DFT results

HSE06+D3 gives C2Cl4N3P (Cmcm, no. 63) (at 1 GPa) a volume of 18.8 Å³ per atom.
N12 predicts that FeIr4 (R-3m, no. 166) has a volume of 13.6 Å³ per atom.
OFR2 predicts that AlHf5 (P-62m, no. 189) has a volume of 20.7 Å³ per atom.
PBEsol predicts that Cu has a volume of 11.4 Å³ per atom. Experimentally, it has a volume of 11.81 Å³/atom (diffraction).
PBEsol gives NiCo3 (R-3m, no. 166) (+1.5% biaxial strain in the (0001) plane) a volume of 10.6 Å³ per atom.
PBEsol gives VCu3Se2Te2 (I-4m2, no. 119) a volume of 22.7 Å³ per atom.
r2SCAN+SOC predicts that AlPt2Y (P6_3/mmc, no. 194) has a volume of 18.6 Å³ per atom.
PET-OMat-S (machine-learned potential) gives Al6Mn (Cmcm, no. 63) a volume of 15.3 Å³ per atom.
PBEsol gives Ru2LuGeC (Cmcm, no. 63) a volume of 14.9 Å³ per atom.
rev-vdW-DF2 predicts that V2Nb2S5Se3 (P3m1, no. 156) (at 3 GPa) has a volume of 17.8 Å³ per atom.
rev-vdW-DF2 gives Sc2Y2O (P4/mmm, no. 123) a volume of 21.2 Å³ per atom.
PBEsol predicts that HgLiRbKF6 (P4/nmm, no. 129) has a volume of 14.8 Å³ per atom.
HSE06 predicts that Mg4Zn4S7Se (P3m1) has a volume of 21.7 Å³ per atom.
SevenNet-l3i5 (machine-learned potential) predicts that BiSr3O6 (R-3, no. 148) has a volume of 17.1 Å³ per atom.
SevenNet-0 (machine-learned potential) gives PbAg2GeO4 (I222) (at 4 GPa) a volume of 14.6 Å³ per atom.
MACE-MPA-0 (machine-learned potential) gives RbPrSe2 (R-3m) (+0.8% biaxial strain in the (10-10) plane) a volume of 34.3 Å³ per atom. In experiments on unstrained RbPrSe2 (R-3m), the volume is 32.34 Å³/atom (153 K, diffraction).